Crystal; Symmetry; Case; Functional; Remark; Result; lab value
orthorhombic Cu2CdSiSe2Te2; Fmm2; -; DFT-LDA; doubtful: it includes the strain energy of another functional's geometry; formation energy -0.12 eV per atom; -
rhombohedral ordered K0.5Na0.5NbO3; R3m; -; mBEEF; doubtful; hole mass (harmonic mean over directions) 1.721 m_e; -
Ti2PtNiGe2; R3m; -1% uniaxial strain along [0001]; r2SCAN meta-GGA; -; computed band gap 0.94 eV; -
K2ThSnSeS3; Pm; -; HSE06 hybrid DFT; -; computed smallest direct gap 2.190 eV; -
Ba2Zn3Si; P-6m2; -; DFT (PBEsol); -; phonon-limited resistivity at 300 K 42.6 μΩ cm; -
ZrV3N4; I4/mmm; -; SG4; doubtful: it includes the strain energy of another functional's geometry; formation energy -1.20 eV per atom; -
tetragonal MgAl3 intermetallic; I4/mmm; on the lattice of VAl3; HSE06 hybrid DFT; -; "density of states within about 0.2 eV of the Fermi level 0.307 states/eV per atom; mean Fermi velocity 13.69 10⁵ m/s"; -
AgCu6Ge; P-6m2; -; MACE-MPA-0 (machine-learned potential); -; "elastic constant C44 30.35 GPa; Poisson's ratio (Hill average) 0.367; longitudinal speed of sound in a polycrystal 4.351 km/s; transverse speed of sound in a polycrystal 1.993 km/s; elastic Debye temperature 282.8 K"; -
4H-SiC; P6_3mc; at 5 GPa; PET-OMAD-S (machine-learned potential); -; volume 10.1 Å³ per atom; SiC (51-layer polytype, R3m) at ambient pressure: volume = 10.34 Å³/atom (diffraction)
orthorhombic titanium nitride (Ti6N); Cmmm; -; MACE-MPA-0 (machine-learned potential); -; "shear modulus (Hill average) 59.54 GPa; Young's modulus (Hill average) 155.6 GPa; Poisson's ratio (Hill average) 0.307; longitudinal speed of sound in a polycrystal 6.721 km/s; transverse speed of sound in a polycrystal 3.547 km/s; elastic Debye temperature 477.7 K"; -
rhombohedral HfTeH2; R3m; -; RPA@r2SCAN; -; formation energy -0.54 eV per atom; -
YTi2N3; P-3m1; -; MACE-MPA-0 (machine-learned potential); without LO-TO splitting; highest zone-center phonon 537 cm⁻¹; -
Zn3V2O8; Cmce; -; r2SCAN meta-GGA; -; formation energy -2.15 eV per atom; -
tetragonal POBr; P4/nmm; -; DFT-LDA; -; electron effective mass 0.17 electron masses; -
orthorhombic lanthanum scandium indium nitride (LaSc2InN4); Pmmm; -; DFT (PBEsol); -; volume 13.4 Å³ per atom; -
orthorhombic YTeBr; Pmmn; +1% biaxial strain in the (001) plane; GW (G0W0@HSE06); -; computed band gap 2.70 eV; -
orthorhombic ordered Hg0.5Cd0.5Se0.5Te0.5; I2_12_12_1; -; r2SCAN meta-GGA; doubtful: the gap is so narrow that the bands may be crossed or inverted; computed smallest direct gap 0.140 eV; -
orthorhombic ordered TiTaSi0.25Ge0.75; Amm2; -2.4% biaxial strain in the (100) plane; HSE06 hybrid DFT; -; volume 16.2 Å³ per atom; -
tetragonal TiCuGeSi; P4/nmm; -; HSEsol; -; lowest optical phonon at the zone centre (negative if imaginary) 104.9 cm⁻¹; -
cubic zinc oxide (ZnO2); Pa-3; -; DFT (PBEsol); -; "lowest optical phonon at the zone centre (negative if imaginary) 127.0 cm⁻¹; mean electronic relative permittivity 4.239; long-wavelength refractive index (mean over directions) 2.059; birefringence (extraordinary less ordinary index) 0.000"; -
cubic tin indium oxide (Sn3InO); Pm-3m; -1% biaxial strain in the (001) plane; HSE06 hybrid DFT; -; "density of states within about 0.2 eV of the Fermi level 0.387 states/eV per atom; energy relative to the unstrained cell 1.612 meV/atom; mean in-plane stress, positive in tension -1.196 GPa"; -
rhombohedral CdBe3STe3; R3m; -; HSE06 hybrid DFT; -; formation energy -0.53 eV per atom; -
rhombohedral PdPt2Bi2 intermetallic; R-3m; -; PET-OMat-S (machine-learned potential); -; lowest optical phonon at the zone centre (negative if imaginary) 70.13 cm⁻¹; -
Cu2ZnGeSe2Te2; Fmm2; -; HSE06 hybrid DFT; doubtful; computed band gap 0.25 eV; -